First-principles data

Compound; Space group; Case; measured; Functional; Remark; Result
D03 Cu3Al; -; -; a = 5.84 Å (DO_3); GGA-PBEsol; -; "volumetric mass density 7.533 g/cm^3; average nearest-neighbor distance ⟨dNN⟩ 2.498 Å; a-axis length 5.768 Å; ⟨dNN⟩ (Cu site, 8-fold coordination) 2.498 Å"
niobium gallium carbide (Nb2GaC); R-3m; -; Nb2GaC (P63/mmc): density 7.73 g/cm³; r²SCAN; -; "volumetric mass density 7.606 g/cm^3; average nearest-neighbor distance ⟨dNN⟩ 2.347 Å; a-axis length 3.149 Å; lattice constant c 20.41 Å; ⟨dNN⟩ (Nb site, 3-fold coordination) 2.178 Å"
ordered SnPbS0.5Se1.5; R3m; -; -; r²SCAN; -; "volumetric mass density 6.881 g/cm^3; average nearest-neighbor distance ⟨dNN⟩ 2.947 Å; a-axis length 4.271 Å; lattice constant c 42.19 Å; ⟨dNN⟩ (Pb site, 6-fold coordination) 3.063 Å"
ordered ZnSe0.25Te0.75; Cmmm; -; -; r²SCAN; -; "volumetric mass density 6.723 g/cm^3; average nearest-neighbor distance ⟨dNN⟩ 2.777 Å; a-axis length 8.045 Å; b-axis lattice constant 11.26 Å; lattice constant c 3.943 Å; ⟨dNN⟩ (Zn site, 6-fold coordination) 2.817 Å"
Ga2Sb; P63/mmc; -; -; r²SCAN; -; "volumetric mass density 6.594 g/cm^3; average nearest-neighbor distance ⟨dNN⟩ 2.937 Å; a-axis length 4.994 Å; lattice constant c 6.090 Å; mean bond length at the Ga site for 11-fold coordination 3.170 Å"
CrNi4; I4/m; -; -; r²SCAN; doubtful: a missing or small moment may come from starting with too little spin, or none; "volumetric mass density 9.082 g/cm^3; average nearest-neighbor distance ⟨dNN⟩ 2.438 Å; a-axis length 5.521 Å; lattice constant c 3.441 Å; mean bond length at the Ni site for 12-fold coordination 2.458 Å"
Cd2Hg2SSe2Te; C2; -; -; r²SCAN; -; "volumetric mass density 6.599 g/cm^3; average nearest-neighbor distance ⟨dNN⟩ 2.617 Å; a-axis length 13.84 Å; b-axis lattice constant 6.193 Å; lattice constant c 6.192 Å; lattice parameter β (conventional cell) 116.5 °"
Ta5Mo; Cmmm; -; -; r²SCAN; -; "volumetric mass density 15.76 g/cm^3; average nearest-neighbor distance ⟨dNN⟩ 2.798 Å; a-axis length 3.261 Å; b-axis lattice constant 13.90 Å; lattice constant c 4.651 Å; mean bond length at the Ta site for 8-fold coordination 2.843 Å"
YTiPt4Al2; P-6m2; -; -; r²SCAN; -; "volumetric mass density 11.65 g/cm^3; average nearest-neighbor distance ⟨dNN⟩ 2.636 Å; a-axis length 4.247 Å; lattice constant c 8.860 Å; ⟨dNN⟩ (Ti site, 14-fold coordination) 2.984 Å"
As4S7; P-1; -; -; r2SCAN+D3(BJ); -; "volumetric mass density 3.277 g/cm^3; average nearest-neighbor distance ⟨dNN⟩ 2.217 Å; a-axis length 8.261 Å; b-axis lattice constant 8.262 Å; lattice constant c 8.685 Å; mean radius of the first coordination shell around the sulfur site 2.339 Å"
CuZnScSe3; Cm; -; -; r²SCAN; -; "volumetric mass density 4.782 g/cm^3; average nearest-neighbor distance ⟨dNN⟩ 2.450 Å; a-axis length 13.40 Å; b-axis lattice constant 4.097 Å; lattice constant c 5.729 Å; lattice parameter β (conventional cell) 114.9 °"
YScInGaN4; Pm; -; -; r²SCAN; -; "volumetric mass density 5.237 g/cm^3; average nearest-neighbor distance ⟨dNN⟩ 2.056 Å; a-axis length 5.968 Å; b-axis lattice constant 3.488 Å; lattice constant c 6.003 Å; lattice parameter β (conventional cell) 108.2 °"
Zr2Ta2AgAu; P4mm; -; -; r²SCAN; -; "volumetric mass density 12.26 g/cm^3; average nearest-neighbor distance ⟨dNN⟩ 2.876 Å; mean bond length at the Ag site for 14-fold coordination 3.105 Å; mean bond length at the Au site for 14-fold coordination 3.095 Å"
Au4CuSn; Cmmm; -; -; r²SCAN; -; "volumetric mass density 15.43 g/cm^3; average nearest-neighbor distance ⟨dNN⟩ 2.827 Å; a-axis length 4.233 Å; b-axis lattice constant 11.74 Å; lattice constant c 4.201 Å; ⟨dNN⟩ (Sn site, 12-fold coordination) 2.885 Å"
Sc4AsTe3; Cmmm; -; -; GGA-PBEsol; -; "volumetric mass density 5.651 g/cm^3; average nearest-neighbor distance ⟨dNN⟩ 2.761 Å; a-axis length 8.166 Å; b-axis lattice constant 11.46 Å; lattice constant c 4.005 Å; ⟨dNN⟩ (Sc site, 6-fold coordination) 2.868 Å"
ordered In0.5Ga0.5As0.75Sb0.25; Amm2; -; -; r²SCAN; -; "volumetric mass density 5.477 g/cm^3; average nearest-neighbor distance ⟨dNN⟩ 2.551 Å; a-axis length 4.224 Å; b-axis lattice constant 8.498 Å; lattice constant c 12.09 Å; ⟨dNN⟩ (As site, 4-fold coordination) 2.577 Å"
CdGa4P4Te; R3m; -; -; r²SCAN; -; "volumetric mass density 4.724 g/cm^3; average nearest-neighbor distance ⟨dNN⟩ 2.414 Å; a-axis length 3.946 Å; lattice constant c 50.27 Å; ⟨dNN⟩ (P site, 4-fold coordination) 2.398 Å"
InGa3Al2Sb6; C222; -; -; r²SCAN; -; "volumetric mass density 5.107 g/cm^3; average nearest-neighbor distance ⟨dNN⟩ 2.675 Å; a-axis length 6.226 Å; b-axis lattice constant 18.62 Å; lattice constant c 6.216 Å; ⟨dNN⟩ (Sb site, 4-fold coordination) 2.693 Å"
ordered ZnGe0.5Si0.5Sb0.5As1.5; P1; -; -; r²SCAN; -; "volumetric mass density 5.127 g/cm^3; average nearest-neighbor distance ⟨dNN⟩ 2.427 Å; a-axis length 5.745 Å; b-axis lattice constant 5.768 Å; lattice constant c 6.939 Å; mean bond length at the As site for 4-fold coordination 2.442 Å"
HgGeSb2; R-3m; -; -; r²SCAN; -; "volumetric mass density 8.436 g/cm^3; average nearest-neighbor distance ⟨dNN⟩ 2.902 Å; a-axis length 4.092 Å; lattice constant c 21.04 Å; ⟨dNN⟩ (Hg site, 6-fold coordination) 3.029 Å"
NiPtH6; R-3; -; -; r²SCAN; -; "volumetric mass density 7.198 g/cm^3; average nearest-neighbor distance ⟨dNN⟩ 1.608 Å; a-axis length 4.338 Å; lattice constant c 11.04 Å; ⟨dNN⟩ (Ni site, 6-fold coordination) 1.599 Å"
ordered Cs0.5Rb0.5CaAs; P4mm; -; -; r²SCAN; -; "volumetric mass density 3.420 g/cm^3; average nearest-neighbor distance ⟨dNN⟩ 3.193 Å; a-axis length 5.173 Å; lattice constant c 8.135 Å; ⟨dNN⟩ (As site, 4-fold coordination) 2.973 Å"
W2TiB2; P4/mbm; -; -; r²SCAN; -; "volumetric mass density 12.90 g/cm^3; average nearest-neighbor distance ⟨dNN⟩ 2.185 Å; a-axis length 5.973 Å; lattice constant c 3.154 Å; ⟨dNN⟩ (Ti site, 4-fold coordination) 2.413 Å"
CuAl3Sb2Te2; P-4m2; -; -; r²SCAN; -; "volumetric mass density 4.694 g/cm^3; average nearest-neighbor distance ⟨dNN⟩ 2.630 Å; a-axis length 4.318 Å; lattice constant c 12.20 Å; ⟨dNN⟩ (Al site, 4-fold coordination) 2.664 Å"
AuCu2Al; Pmmm; -; -; r²SCAN; -; "volumetric mass density 10.62 g/cm^3; average nearest-neighbor distance ⟨dNN⟩ 2.589 Å; a-axis length 2.998 Å; b-axis lattice constant 3.332 Å; lattice constant c 5.492 Å; ⟨dNN⟩ (Al site, 12-fold coordination) 2.676 Å"
AgAlSSe; Pm; -; -; r2SCAN+D3(BJ); -; "volumetric mass density 4.622 g/cm^3; average nearest-neighbor distance ⟨dNN⟩ 2.366 Å; a-axis length 6.867 Å; b-axis lattice constant 3.734 Å; lattice constant c 6.918 Å; lattice parameter β (conventional cell) 95.11 °"
RuTaO4; I41md; -; -; r²SCAN; -; "volumetric mass density 8.540 g/cm^3; average nearest-neighbor distance ⟨dNN⟩ 1.968 Å; a-axis length 6.761 Å; lattice constant c 5.887 Å; ⟨dNN⟩ (Ru site, 6-fold coordination) 2.030 Å"
B4P3N; Imm2; -; -; r2SCAN+rVV10; -; "volumetric mass density 2.124 g/cm^3; average nearest-neighbor distance ⟨dNN⟩ 1.638 Å; a-axis length 6.090 Å; b-axis lattice constant 7.365 Å; lattice constant c 5.235 Å; mean bond length at the N site for 3-fold coordination 1.477 Å"
Au2In2PdSb; R3m; -; -; r²SCAN; -; "volumetric mass density 10.41 g/cm^3; average nearest-neighbor distance ⟨dNN⟩ 2.726 Å; a-axis length 4.549 Å; lattice constant c 22.74 Å; ⟨dNN⟩ (Pd site, 4-fold coordination) 2.864 Å"
NbCo4Al; F-43m; [001] axis strained uniaxially by +0.75%; -; r²SCAN; -; "volumetric mass density 8.270 g/cm^3; average nearest-neighbor distance ⟨dNN⟩ 2.438 Å; minimum distance from Co to its nearest neighbors 2.295 Å; distance from cobalt to the furthest atom in its first coordination sphere 2.355 Å; ⟨ε⊥⟩ -0.257 %"
BeZn2SeTeS; Cm; -; -; HSE; -; "volumetric mass density 4.814 g/cm^3; average nearest-neighbor distance ⟨dNN⟩ 2.325 Å; a-axis length 20.53 Å; b-axis lattice constant 3.952 Å; lattice constant c 6.818 Å; lattice parameter β (conventional cell) 109.3 °"
cristobalite-like germanium diselenide; I-42d; -; "a = 5.731, c = 9.691 Å (powder X-ray diffraction); GeSe2 (layered, α-GeS2 type, P21/c): density 4.39 g/cm³"; GGA-PBEsol; -; "volumetric mass density 4.798 g/cm^3; average nearest-neighbor distance ⟨dNN⟩ 2.375 Å; a-axis length 5.755 Å; lattice constant c 9.639 Å; ⟨dNN⟩ (Se site, 2-fold coordination) 2.375 Å"